crystal; space group; case; experiment; method; remark; result
LaHBrI; R3m; at 1 GPa; -; SevenNet-l3i5+D3(BJ) (machine-learned potential); without LO-TO splitting; highest Γ-point phonon frequency 1038 cm⁻¹
CsKSb2SSe3; P1; -; -; DFT (r2SCAN); -; average volume per atom 37.0 Å3/atom
Ta7Mo; Cmmm; -1.6% biaxial strain in the (010) plane; -; EAM (force field); -; "total energy per atom referenced to zero strain 6.662 meV atom⁻¹; mean in-plane normal stress in the tension-positive convention -3.743 GPa"
W3Mo3Al2; R32; -; -; DFT (PBEsol); -; K0 254 GPa
zinc blende cadmium sulphide; F-43m; (110)-plane biaxial strain: +0.5%; unstrained CdS (F-43m): volume = 24.81 Å³/atom (diffraction); DFT (PBEsol); -; average volume per atom 24.9 Å3/atom
Mg6ZnGa; I4/mmm; -; -; SevenNet-0 (machine-learned potential); -; "VRH shear modulus G 8.15 GPa; Hill Young's modulus EH 22.92 GPa; C11 55.97 GPa; C12 28.37 GPa; C13 38.21 GPa; C33 43.79 GPa"
Nb2H; C222; -; -; SOGGA; -; formation energy -0.22 eV/atom
Sn2Ge3S2Te3; Cm; -; -; PET-MAD-S 1.6 (machine-learned potential); -; lowest zone-center optical phonon frequency (negative if imaginary) 37.60 cm⁻¹